DFT results

With PBEsol, we obtain for AgPO3 (space group Fd-3m) a theoretical band gap of 0.61 eV.
With PBE+D3(BJ), we obtain for HgZn3S4 (space group P-4m2) a volume of 21.3 Å³/atom.
Calculations on In5AlP6 (space group P-4m2) with LAK yield a hole mass (harmonic mean over directions) of 0.252 m_e.
With rVV10, we obtain for ordered Sn0.5Ge0.5O (space group P4/nmm) ((001) biaxial strain, ε = -1.5%) a lowest optical phonon at the zone centre (negative if imaginary) of 43.78 cm⁻¹.
Calculations on NbTe2 (space group R3m) with LDA yield a density of states within about 0.2 eV of the Fermi level of 0.889 states/eV per atom and a mean Fermi velocity of 2.543 10⁵ m/s.
With PBEsol, we obtain for BaCuSnO4 (space group I4mm) (remark: doubtful) a density of states within about 0.2 eV of the Fermi level of 0.153 states/eV per atom.
With PBE, we obtain for CrPtTe4 (space group P2/m) a magnetic moment of 0.46 μB/atom.
Calculations on Ge2CO6 (space group C222) (using the Si2CO6 cell parameters) with PBE yield an electron effective mass of 0.53 m_e.
Calculations on ordered W0.5Mo0.5S2 (space group P-3m1) ((0001) biaxial strain, ε = -3%) with PBE0@PBE yield a theoretical band gap of 2.02 eV. Experimentally, unstrained W0.5Mo0.5S2 (alloy, P63/mmc) has a band gap of 1.4 eV (photoluminescence at ambient conditions).
With PBE+D3(BJ), we obtain for Pt4SSe4Te3 (space group P3m1) ((0001) biaxial strain, ε = -1.5%) a volume of 20.7 Å³/atom.
With EAM (force field), we obtain for TiCoNi2Al2 (space group Amm2) (remark: doubtful: it relaxed to a cell whose proportions differ from the given one's by over 8%) a volume of 13.6 Å³/atom.
Calculations on Ba3HfSn2O9 (space group P4/mmm) (+0.5% uniaxial strain parallel to [110]) with PBEsol yield an electron effective mass of 0.25 m_e.
With MACE-MPA-0 (machine-learned potential), we obtain for ordered Cd0.5Hg0.5S (space group P-4m2) ((001) biaxial strain, ε = -0.75%) a volume of 26.6 Å³/atom.
With LAK, we obtain for WMoN (space group I41md) (+2% strain along [110], no Poisson relaxation) a density of states within about 0.2 eV of the Fermi level of 0.565 states/eV per atom.
With r2SCAN, we obtain for a two-dimensional (2D) nanosheet of SnSSe an ionization potential of 6.50 eV.
With PBEsol+U, we obtain for Sr2ZrSnO6 (space group Amm2) a theoretical band gap of 2.44 eV.
Calculations on PtSiCSn (space group R3m) (at 8 GPa) with r2SCAN+rVV10 yield a lowest optical phonon at the zone centre (negative if imaginary) of 97.41 cm⁻¹.
Calculations on Mn2PtZn (space group P4/mmm) with SevenNet-l3i5 (machine-learned potential) yield a formation energy of -0.22 eV/atom.
Calculations on SnSi11 (space group P3m1) with PBEsol yield a formation energy of 0.06 eV/atom.
With PBEsol, we obtain for Sc3BSn (space group Pm-3m) a longitudinal speed of sound in a polycrystal of 6.447 km/s, a transverse speed of sound in a polycrystal of 4.041 km/s and an elastic Debye temperature of 492.5 K.
Calculations on CaPbZrHfO6 (space group I-4) with r2SCAN (remark: doubtful) yield an electron effective mass of 0.47 m_e.
Calculations on ScCu2 (space group I4/mmm) (at 2.5 GPa) with PBEsol yield a density of states within about 0.2 eV of the Fermi level of 0.384 states/eV per atom, a mean Fermi velocity of 5.036 10⁵ m/s and a melting point of 1169 K. In experiments on ScCu2 (I4/mmm) at ambient pressure, the melting point is 1263 K.
With r2SCAN, we obtain for Ti2TaNbCo8 (space group R3m) (+4.5% uniaxial strain along [11-20]) a theoretical band gap of 0.00 eV.
With PBE, we obtain for Mo2TaN3 (space group P-3m1) (at 1.5 GPa) a theoretical band gap of 0.00 eV.
Calculations on TiSi (space group Cmmm) (initial space group Cmmm) with PET-OMat-S (machine-learned potential) yield a volume of 14.6 Å³/atom.
With PET-MAD-S 1.6 (machine-learned potential), we obtain for diamond-cubic Ge (space group Fd-3m) a shear modulus (Hill average) of 35.94 GPa, a Young's modulus (Hill average) of 89.88 GPa, an energy relative to the lonsdaleite structure of -18.26 meV/atom, a Poisson's ratio (Hill average) of 0.250, a Vickers hardness (empirical estimate) of 5.427 GPa and a longitudinal speed of sound in a polycrystal of 4.538 km/s. When it is measured, the shear modulus is 54.5 GPa (isotropic aggregate from single-crystal elastic constants), the Young's modulus is 130 GPa, the Poisson's ratio is 0.278 (cubic), the Knoop hardness is 7.65 GPa and the longitudinal speed of sound is 5400 m/s.
With PBEsol, we obtain for KCuI3 (space group P63/mmc) a density of states within about 0.2 eV of the Fermi level of 0.656 states/eV per atom.
With PBEsol, we obtain for YScAlN3 (space group P3m1) a lowest optical phonon at the zone centre (negative if imaginary) of 81.26 cm⁻¹.
With optB88-vdW, we obtain for Y2Hf2O5Se2 (space group I4/mmm) (at 4 GPa) a volume of 16.9 Å³/atom.
With PBEsol, we obtain for Ag2CO3 (space group C2/m) (remark: doubtful: the gap is so narrow that the bands may be inverted) an electron effective mass of 0.55 m_e.
With PBEsol, we obtain for Li8BaSrB4O12 (space group Cmmm) a theoretical smallest direct gap of 3.894 eV.
With PBE, we obtain for In4AsPSb2 (space group Pm) (-2% uniaxial strain parallel to [100]) a theoretical band gap of 0.00 eV.